Computed values

Within GFN1-xTB (tight binding), clausthalite (lead selenide) (-2.4% [111] uniaxial strain) is found to have an average volume per atom of 25.9 Å³ per atom. Experimentally, unstrained PbSe (Fm-3m) has a volume of 28.45 Å³/atom (120 K, diffraction). Within SCAN+rVV10, reidite (zirconium silicate) (at 10 GPa) is found to have an average volume per atom of 9.4 Å³ per atom. Experimentally, ZrSiO4 (I41/a) at ambient pressure has a volume of 10.09 Å³/atom (diffraction). BaC$_{2}$ (barium carbide) [C2/c] was studied in PBEsol, where its average volume per atom equals 22.6 Å³ per atom. Within PBEsol+D3, trigonal selenium [P3$_{1}$21] (+1.6% (11$\bar{2}$0) biaxial strain) (remark: doubtful: it relaxed to a cell whose proportions differ from the given one's by over 8%) is found to have an average volume per atom of 23.4 Å³ per atom. Experimentally, unstrained Se (P3221) has a volume of 27.10 Å³/atom (diffraction). Within GAM, CaAuSb [P6$_{3}$mc] (-2.4% [1$\bar{1}$00] uniaxial strain) (remark: doubtful: this method may have relaxed the cell to another structure than the given one) is found to have an average volume per atom of 27.1 Å³ per atom. In experiments on unstrained CaAuSb (P63/mmc), the volume is 23.85 Å³/atom (diffraction). Within MACE-MPA-0 (machine-learned potential), Ba2CaZn3O3S3 [R3] (-1.5% biaxial strain in the (0001) plane) is found to have an average volume per atom of 20.2 Å³ per atom. B5N2As3 [R3m] (at 3 GPa) was studied in HSE06, where its average volume per atom equals 10.3 Å³ per atom. Within rVV10, FeC$_{2}$N$_{2}$SeS [Cm] (remark: not the ground state) is found to have an average volume per atom of 17.5 Å³ per atom.